DFT results

When GeSe (Pnma) is measured, the thermal conductivity is 2.2 W/(m K) (polycrystal, 300 K). According to Boltzmann equation in r²SCAN+rVV10, orthorhombic GeSe has a relative coherence contribution to the lattice thermal conductivity at 300 K (BTE, r2SCAN) of 3.00 %, an anisotropy factor κ$_{lat}$(max)/κ$_{lat}$(min) at T = 300 K from the BTE with the r2SCAN meta-GGA of 6.43, a lattice thermal conductivity along the least conductive direction at 300 K (BTE, r2SCAN) of 1.40 W m-1 K-1, a mean relative phonon linewidth at 300 K (BTE, r2SCAN) of 1.00 % and an orientation-averaged phonon thermal conductivity at 300 K from r²SCAN Boltzmann transport calculations of 4.68 W m-1 K-1.
According to HSE06+D3, AgCd$_{2}$GaTe$_{4}$ (I-42m, no. 121) has an average volume per atom of 31.3 Å3/atom.
At the HSE06 level, PuNbO$_{4}$ (C2/c, no. 15) shows a theoretical lowest direct bandgap of 2.67 eV and a theoretical band gap including spin-orbit coupling of 2.50 eV.
According to r²SCAN, AgCuInGaTe$_{4}$ (I-4, no. 82) has a κ$_{lat}$ along the a axis at 300 K from the phonon Boltzmann equation in r2SCAN of 3.73 W m-1 K-1, a κ$_{ph}$(300 K) parallel to b from the Peierls–Boltzmann equation at the r²SCAN level of 3.73 W m-1 K-1, a r2SCAN BTE lattice thermal conductivity along c at 300 K of 3.47 W m-1 K-1, a cutoff MFP giving half of the total lattice thermal conductivity at 300 K by the BTE with the r2SCAN meta-GGA of 128.7 nm, a mean κ$_{lat}$ at 300 K with no phonon–isotope scattering (r2SCAN phonon BTE) of 3.66 W m-1 K-1 and a τ$_{4ph}$⁻¹/τ$_{tot}$⁻¹ for heat-carrying modes (r2SCAN-BTE, T = 300 K) of 18.0 %.
According to r²SCAN, Sr$_{4}$Ir$_{3}$C$_{5}$ (C2/m, no. 12) has an E$_{form}$ of -0.23 eV/atom.
According to r²SCAN+U, LiNiBO$_{3}$ (C2/c, no. 15) has an E$_{form}$ of -2.11 eV/atom.
Experiment gives AlN (P63mc) a thermal conductivity of 170 W/(m K) (packaging ceramic). At the Boltzmann equation in r²SCAN level, wurtzite AlN shows a relative coherence contribution to the lattice thermal conductivity at 300 K (BTE, r2SCAN) of 0.00 %, an anisotropy factor κ$_{lat}$(max)/κ$_{lat}$(min) at T = 300 K from the BTE with the r2SCAN meta-GGA of 1.12, a smallest principal value of the lattice thermal conductivity tensor at 300 K calculated with the r²SCAN functional of 311.6 W m-1 K-1, a mean relative phonon linewidth at 300 K (BTE, r2SCAN) of 0.20 % and an orientation-averaged phonon thermal conductivity at 300 K from r²SCAN Boltzmann transport calculations of 336.94 W m-1 K-1.
At the rev-vdW-DF2 level, TiOF (Pmn21) (remark: the magnetic order is undecided) shows a magnetic moment per atom of 0.33 μ_B/atom.